D019 Fe3Ge (P63/mmc, No. 194) was studied in LAK, where its average DOS within approximately ±0.4 eV of the Fermi level equals 0.540 states/eV per atom, its spin polarization ratio near the Fermi energy equals -35.46 % and its largest local magnetic moment (spin contribution) equals 2.773 μB. Experimentally, Fe3Ge (P63/mmc) has an ordered moment of 2 μB (hexagonal kagome, Mn3Sn type, for Fe).
Within r2SCAN+rVV10+SOC, monoclinic Al9CuNiPt4 (Cm, No. 8) is found to have an average DOS within approximately ±0.4 eV of the Fermi level of 0.445 states/eV per atom.